Simulation summary

indium monosulfide (I4/mcm, no. 140)
functional: optB86b-vdW
heat of formation: -0.56 eV per atom
lab value: InS (Pnnm): formation enthalpy -138.1 kJ/mol (298.15 K)

Na3LiO2 (Pn-3m)
functional: MACE-MPA-0 (machine-learned potential)
heat of formation: -1.37 eV per atom

Al₂B₄PN₅ (C222, no. 21)
functional: RPBE
remark: doubtful: it includes the strain energy of another functional's geometry
heat of formation: -0.74 eV per atom

Ag₂CuSn (Pmn2₁, no. 31)
functional: DFT (PBEsol)
heat of formation: 0.00 eV per atom

W₃Re (Pm-3n, no. 223)
functional: SevenNet-0 (machine-learned potential)
heat of formation: -0.11 eV per atom

Ni₂Cu₃Al₅ (Cm, no. 8)
functional: DFT (r2SCAN)
heat of formation: -0.39 eV per atom

aluminum tantalate (Cmc2₁, no. 36)
functional: DFT (LDA)
remark: doubtful: it includes the strain energy of another functional's geometry
heat of formation: -3.21 eV per atom

molybdenum ditelluride (P2₁/m, no. 11)
functional: MACE-MPA-0 (machine-learned potential)
remark: doubtful: it includes the strain energy of another functional's geometry
heat of formation: -0.26 eV per atom
lab value: formation enthalpy -84 kJ/mol (powder, 298.15 K, quoted from O'Hare and Hope)

calcium selenite (Pnma, no. 62)
functional: DFT (PBE)
heat of formation: -1.89 eV per atom

SnPbZrTiO₆ (Pmm2, no. 25)
functional: SevenNet-l3i5 (machine-learned potential)
heat of formation: -2.35 eV per atom

TiSnS₂Se₂ (Pm, no. 6)
functional: PBE+D3(BJ)
heat of formation: -0.80 eV per atom

MoFeP (Pnma, no. 62)
functional: DFT (PBE)
remark: doubtful: it includes the strain energy of another functional's geometry
heat of formation: -0.61 eV per atom

HfMoAs4 (Cm)
functional: DFT (r2SCAN)
remark: doubtful: it includes the strain energy of another functional's geometry
heat of formation: -0.52 eV per atom

HfTiS2Se2 (Cm), sheet, 1 layer
functional: DFT (PBE)
remark: doubtful: it includes the strain energy of another functional's geometry
heat of formation: -1.32 eV per atom

GeSb₂SeTe₃ (R3m, no. 160)
functional: PET-OMAD-S (machine-learned potential)
remark: doubtful: it includes the strain energy of another functional's geometry
heat of formation: -0.13 eV per atom

Hg₄Te₃Se (P-43m, no. 215)
functional: DFT (PBEsol)
remark: doubtful
heat of formation: -0.18 eV per atom